DFT results

DFT (LDA) gives AuLiRbBr<sub>4</sub> (Pmmm, orthorhombic) a calculated band gap of 0.0 eV.

GLLB-SC gives C6H18Br2N2Pd (C2/m) a calculated smallest direct gap of 3.429 eV.

GW (G₀W₀@PBE) predicts that KSrCO3F (P-6m2) (-3% biaxial strain in the (0001) plane) has a calculated smallest direct gap of 6.845 eV. Experiment gives unstrained KSrCO3F (P-6m2) an optical gap of 6.36 eV (single crystal, UV transmission cut-off wavelength).

DFT (LDA) gives Np (P4/nmm, tetragonal) (ε<sub>biax</sub> = +3% in the (001) plane) a density of states within about 0.2 eV of the Fermi energy of 2.729 states/eV per atom and a mean Fermi velocity ⟨v<sub>F</sub>⟩ of 1.741 10⁵ m/s.

PBE0 gives Ti<sub>4</sub>Pb<sub>2</sub>O<sub>9</sub>F<sub>2</sub> (C2/m, monoclinic) (ε<sub>biax</sub> = -2% in the (010) plane) a calculated band gap of 4.4 eV. Experiment gives unstrained Ti4Pb2O9F2 (C2/m) a band gap of 3.0 eV (powder, UV-visible diffuse reflectance).

DFT (PBEsol) predicts that HfNb<sub>2</sub>Pb<sub>3</sub>O<sub>9</sub> (P-3m1, trigonal) has a formation enthalpy of -2.2 eV per atom.

DFT (PBEsol) predicts that Co<sub>5</sub>W (Cmmm, orthorhombic) (lattice fixed to that of MnCo<sub>5</sub>) has a density of states within about 0.2 eV of the Fermi energy of 1.306 states/eV per atom, a spin polarization ratio near the Fermi energy of -15.93 % and a highest spin moment of any atom of 0.876 μB.

DFT (r2SCAN) predicts that InRuCa (Pnma, orthorhombic) has a density of 6.466 g/cm^3, an average nearest-neighbor distance ⟨d<sub>NN</sub>⟩ of 2.831 Å, a lattice parameter a of 7.360 Å, a b-axis length of 4.387 Å and an avg. NN distance at the Ru site (9 neighbors) of 2.951 Å.

r²SCAN+rVV10 gives Bi<sub>2</sub>ZnHf<sub>6</sub> (P-62m, hexagonal) a density of states within about 0.2 eV of the Fermi energy of 0.402 states/eV per atom.

DFT (LDA) predicts that Mg2SeS (P-4m2) (remark: doubtful) has a hole effective mass m<sub>h</sub>* harmonically averaged over directions of 0.604 m0.

DFT (PBEsol) predicts that AlZr<sub>4</sub>Mg<sub>3</sub> (P4/mmm, tetragonal) (remark: without LO-TO splitting) has a highest optical phonon frequency at Γ of 274 1/cm.

evGW@r²SCAN gives Li2MoTe4 (I-42m) a calculated smallest direct gap of 1.905 eV.

r²SCAN+D3(BJ) predicts that C<sub>18</sub>H<sub>8</sub>N<sub>4</sub>Te<sub>2</sub> (C2/m, monoclinic) (ε<sub>biax</sub> = -1% in the (001) plane) has a density of states within about 0.4 eV of the Fermi energy of 0.131 states/eV per atom, a strain energy of 0.282 meV per atom and an average of the two in-plane principal stresses (tension taken as positive) of -0.436 GPa.

r²SCAN+rVV10 predicts that Sn<sub>2</sub>SBr<sub>2</sub> (R-3m, rhombohedral) has an electron effective mass of 0.29 m0.

r²SCAN+rVV10 predicts that InAl4N2P3 (R3m) (+2% biaxial strain in the (0001) plane) has a calculated smallest direct gap of 0.296 eV.

DFT (PBEsol) predicts that Ca<sub>3</sub>SiN<sub>3</sub> (R-3, rhombohedral) (lattice fixed to that of Sr<sub>3</sub>SiN<sub>3</sub>) has a hole effective mass m<sub>h</sub>* harmonically averaged over directions of 0.762 m0.